Computed values

Mo2SSe3 (P3m1, #156) by rVV10 (remark: doubtful: it includes the strain energy of another functional's geometry) → formation energy -0.66 eV per atom
Li4SiO4 (P-1, #2) by MACE-MPA-0 (machine-learned potential) → formation energy -2.49 eV per atom; vs observed: Li4SiO4 (P21/m): formation enthalpy = -556.9 kcal/mol (298 K)
Hf2Zr2S7Se (Cm) by PET-MAD-S 1.6 (machine-learned potential) → formation energy -1.80 eV per atom
NbSr2ScO6 (P4/mmm, #123) by r2SCAN meta-GGA → formation energy -3.36 eV per atom
SiC7 (P-43m) by DFT (PBE) → formation energy 0.43 eV per atom
Ga4CuAu (Pmn21, #31) by PBE+D4 (remark: doubtful: it includes the strain energy of another functional's geometry) → formation energy -0.12 eV per atom
AgCoSi2 (Pmn21, #31) by DFT-LDA (remark: doubtful: it includes the strain energy of another functional's geometry) → formation energy -0.07 eV per atom
FePr2Li10 (Fmmm, #69) by DFT (PBE) → formation energy 0.18 eV per atom
Zn4CdS5 (R3m, #160) by r2SCAN meta-GGA (remark: doubtful: it includes the strain energy of another functional's geometry) → formation energy -0.94 eV per atom
Cr4Mn3SrO12 (Im-3, #204) by PBE+U → formation energy -2.30 eV per atom
AlGa2AuP4 (Pm, #6) by DFT (PBE) → formation energy -0.25 eV per atom
AlMn2C2 (Cmmm, #65) by DFT-LDA (remark: doubtful: it includes the strain energy of another functional's geometry) → formation energy 0.34 eV per atom
Sn2SiGeSe8 (Pmmm, #47) by MACE-MPA-0 (machine-learned potential) → formation energy -0.05 eV per atom
SnHfO4 (R-3m, #166) by r2SCAN meta-GGA (remark: doubtful: it includes the strain energy of another functional's geometry) → formation energy -2.64 eV per atom
ScGe (Cmcm, #63) by DFT (PBEsol) (remark: doubtful: it includes the strain energy of another functional's geometry) → formation energy -0.90 eV per atom
TiScLa2O6 (Fm-3m, #225) by DFT (PBEsol) → formation energy -3.38 eV per atom
halite (NaCl) by PBE+D2 → formation energy -2.02 eV per atom; vs observed: formation enthalpy = -411.2 kJ/mol (298 K, Kubaschewski thermochemical tables)
Ga2YSc2N5 (R3m, #160) by PET-OMat-S (machine-learned potential) → formation energy -1.09 eV per atom
LuKF4 (R-3m, #166) by PET-MAD-S 1.6 (machine-learned potential) → formation energy -3.97 eV per atom
Ti2Ni3PdSi2 (Pmm2, #25) by DFT (PBEsol) → formation energy -0.67 eV per atom
ZrSrO2Te (P4/mmm, #123) by MACE-MPA-0 (machine-learned potential) → formation energy -2.24 eV per atom
Ga2InAs3 (Imm2, #44) by PET-OMAD-S (machine-learned potential) → formation energy -0.26 eV per atom
Zr2S3Se (P3m1, #156) by PET-OMAD-S (machine-learned potential) (remark: doubtful: it includes the strain energy of another functional's geometry) → formation energy -1.53 eV per atom
W2SSe3 (P-6m2, #187), P-6m2 ordering, 15% unlike pairs by PET-OMat-S+D3(BJ) (machine-learned potential) → formation energy -0.65 eV per atom